Calculated properties

formula & symmetry & system & method & remark & result & lab value \\
\hline
CaLaTeI3 & P21/m & (102) surface & r2SCAN+rVV10 & perhaps lowered by a distortion & surface energy per unit area 0.19 J m⁻² & - \\
ZrO2: monoclinic ZrO2 with 2 C and 1 Y added, and 1 Zr removed, in charge state −1, structure 0c5823 & - & - & our DFT code (PBEsol) & - & ΔE vs. initial structure -3.68 eV & - \\
GaAs doped to 10^20.7 cm⁻³ with zinc and grown at 1000 °C with the anion chemical potential a fraction 0.6 of the way from the anion-poor to the anion-rich limit & - & - & VASP (PBEsol with hybrid band edges) & - & base-10 logarithm of the hole concentration per cm³ 20.31; log10 of the compensating charge concentration in cm⁻³ 20.09; log₁₀ solid solubility (cm⁻³) 20.44; supersaturation in energy terms 0.0615 eV & - \\
La3Tl5 & Cmcm, #63 & (112) surface & r2SCAN meta-GGA & - & surface energy per unit area 0.82 J m⁻² & - \\
gahnite (ZnAl2O4) & - & - & DFT (PBEsol) & - & atomic volume 9.5 A^3/atom & volume 9.44 Å³/atom (diffraction) \\
HfO2: polar orthorhombic HfO2 with 1 N, 1 Zr and 1 H added, and 1 Hf and 1 O removed, structure 0af1cb & - & - & r2SCAN meta-GGA & - & ΔE vs. initial structure 0.01 eV & - \\
NbO2Br & P21/m, #11 & - & HSE06 with spin-orbit coupling & - & calculated band-gap energy 2.74 eV & - \\
KTlF2 & P21/m & - & r2SCAN+rVV10 & - & net magnetic moment μ 0.00 Bohr magnetons per atom & - \\
SrCaZnF6 & Cmc21, #36 & ion: Mn2+, site: Ca & r2SCAN+U, scaled to measurement & - & Mn²⁺ luminescence energy from r2SCAN+U 2.32 eV & - \\
calcite-type ScBO3 & - & - & HSE06 hybrid DFT & - & calculated band-gap energy 6.30 eV & - \\
CsY2Te3 & P-3m1, #164 & (01-12) surface & DFT (PBE) & - & workfunction 2.86 eV & - \\
cadmium–phosphorus defect pair in the GaN lattice & - & - & HSE06 level and multiphonon plus radiative capture, with detailed balance & - & DLTS peak temperature T_m 954 K & - \\
Li2PtGe2Si & Cmcm, #63 & - & r2SCAN meta-GGA & - & crystal density 6.73 g/cm³; energy relative to the most stable decomposition products 79 meV atom⁻¹; energy of cohesion 3.97 eV per atom; total DOS at the Fermi energy 0.11 per eV per atom & - \\
AcPtInSn2 & Imm2, #44 & - & r2SCAN meta-GGA & - & formation energy from the elements -0.76 eV per atom & - \\
Pd(100) surface at 380 K under an incident Pd flux of 0.2 ML/s & - & - & VASP (PBE) & - & terrace diffusion barrier E_d 0.737 eV; step-down diffusion barrier 0.901 eV; log10 of the island density in cm⁻² 12.97; bare seed fraction at 1 ML 29.8 %; fraction of atoms intermixed into the seed by exchange 0.0 % & - \\
In2CrSiO8 & Amm2, #38 & - & r2SCAN meta-GGA & - & net magnetic moment μ 0.00 Bohr magnetons per atom & - \\